According to vdW-DF-C09, CuMn in Pmma (2 + 2 superlattice) has a density of states N(E) averaged over approximately EF ± 0.4 eV of 0.943 states/eV per atom.

According to PBEsol+SOC, Rh₂VMn in P4/mmm (1 + 1 superlattice) (remark: not the ground state) has a density of states N(E) averaged over approximately EF ± 0.4 eV of 1.188 states/eV per atom, a highest spin magnetic moment among all atomic sites of 3.181 μ_B and a largest magnitude of the atomic orbital moment μL of 0.011 μ_B.

At the TASK level, Cu₃MgBa₂P₄ in P-4m2 shows a density of states N(E) averaged over approximately EF ± 0.4 eV of 0.177 states/eV per atom.

At the optPBE-vdW level, WMoBC₂ in Imm2 (3 + 3 superlattice) shows a density of states N(E) averaged over approximately EF ± 0.4 eV of 0.477 states/eV per atom.

At the r2SCAN+rVV10 level, HfCrC₂ in I4₁/amd shows a density of states N(E) averaged over approximately EF ± 0.4 eV of 0.474 states/eV per atom, a spin polarisation near the Fermi level of 75.03 % and a highest spin magnetic moment among all atomic sites of 2.091 μ_B.

At the GGA-PBEsol level, GaYSiGe in P4/mmm (1 + 1 superlattice) shows a density of states N(E) averaged over approximately EF ± 0.4 eV of 0.390 states/eV per atom.

According to r²SCAN, Ir3Si2 in P-3m1 has a density of states N(E) averaged over approximately EF ± 0.4 eV of 0.201 states/eV per atom.

According to r²SCAN, RhCoZr₄ in P4/nmm (2 + 2 superlattice) has a density of states N(E) averaged over approximately EF ± 0.4 eV of 0.820 states/eV per atom, a spin polarisation near the Fermi level of -2.02 % and a highest spin magnetic moment among all atomic sites of 1.572 μ_B.

At the LDA (VWN) level, YMg₂SiGe in Cmmm (1 + 1 superlattice) shows a density of states N(E) averaged over approximately EF ± 0.4 eV of 0.430 states/eV per atom.

According to DFT-LDA, SnInAu₂Ag₄ in P3m1 (1 + 1 superlattice) has a density of states N(E) averaged over approximately EF ± 0.4 eV of 0.273 states/eV per atom, an elastic stiffness coefficient c11 of 153.6 GPa, an elastic stiffness coefficient c12 of 112.8 GPa, an elastic stiffness coefficient c13 of 83.94 GPa, an elastic stiffness coefficient c33 of 178.6 GPa and an elastic stiffness coefficient c44 of -1.23 GPa.

At the r²SCAN level, NbWIr6 in P-3m1 (2 + 2 superlattice) shows a density of states N(E) averaged over approximately EF ± 0.4 eV of 0.464 states/eV per atom.

At the r²SCAN level, CoPdNi6Ge4 in P4mm (2 + 2 superlattice) shows a density of states N(E) averaged over approximately EF ± 0.4 eV of 0.469 states/eV per atom.

According to r²SCAN, YPt2Pb in P63/mmc has a density of states N(E) averaged over approximately EF ± 0.4 eV of 0.456 states/eV per atom.

At the BEEF-vdW level, AuCuSc₄Hf₂ in Pmmm (2 + 2 superlattice) shows a density of states N(E) averaged over approximately EF ± 0.4 eV of 1.159 states/eV per atom.

According to DFT-LDA, CdZnPd₂Pt₂Sc₂ in P-4m2 (1 + 1 superlattice) has a density of states N(E) averaged over approximately EF ± 0.4 eV of 0.442 states/eV per atom.

At the r²SCAN level, Cu₆PtNiIrCo in Pm (1 + 1 superlattice) shows a density of states N(E) averaged over approximately EF ± 0.4 eV of 0.585 states/eV per atom, a spin polarisation near the Fermi level of -17.40 % and a highest spin magnetic moment among all atomic sites of 1.925 μ_B.

At the PBEsol+SOC level, PtCoFe₂ in I4/mmm shows a density of states N(E) averaged over approximately EF ± 0.4 eV of 1.177 states/eV per atom, a highest spin magnetic moment among all atomic sites of 2.605 μ_B and a largest magnitude of the atomic orbital moment μL of 0.068 μ_B.

At the GGA-PBEsol level, Zr4SiGe in P4/nbm (1 + 1 superlattice) shows a density of states N(E) averaged over approximately EF ± 0.4 eV of 0.573 states/eV per atom, a G_VRH of 89.80 GPa, a VRH Young's modulus of 219.4 GPa, a Poisson's ratio (Voigt–Reuss–Hill average) of 0.222, a longitudinal wave velocity of the polycrystalline aggregate of 6.111 km s⁻¹ and an isotropic aggregate VS of 3.653 km s⁻¹.

At the GGA-PBEsol level, Ag₂AsPSe₂ in P2₁/m (1 + 1 superlattice) (remark: doubtful: the average over energy may be far from the value at the Fermi level itself, and can even change the other way) shows a density of states N(E) averaged over approximately EF ± 0.4 eV of 0.154 states/eV per atom.

At the GGA-PBEsol level, Co₂RuFeSc₈ in P422 (1 + 1 superlattice) shows a density of states N(E) averaged over approximately EF ± 0.4 eV of 1.070 states/eV per atom.

At the r2SCAN+rVV10 level, RhNiTa₂ in P2/m (2 + 2 superlattice) shows a density of states N(E) averaged over approximately EF ± 0.4 eV of 0.870 states/eV per atom.

According to r²SCAN, B19 AuTi in Pmma has a density of states N(E) averaged over approximately EF ± 0.4 eV of 0.744 states/eV per atom, a spin polarisation near the Fermi level of 19.50 % and a highest spin magnetic moment among all atomic sites of 0.999 μ_B. When it is measured, the ordered moment is 0.15 μB (orthorhombic Pmma, for Ti, neutron diffraction).

According to GGA-PBEsol, MgPt2Si2 in Cmcm has a density of states N(E) averaged over approximately EF ± 0.4 eV of 0.261 states/eV per atom.

At the MVS level, ordered Mo₀.₅W₀.₅B₂ in R-3m (2 + 2 superlattice) shows a density of states N(E) averaged over approximately EF ± 0.4 eV of 0.276 states/eV per atom.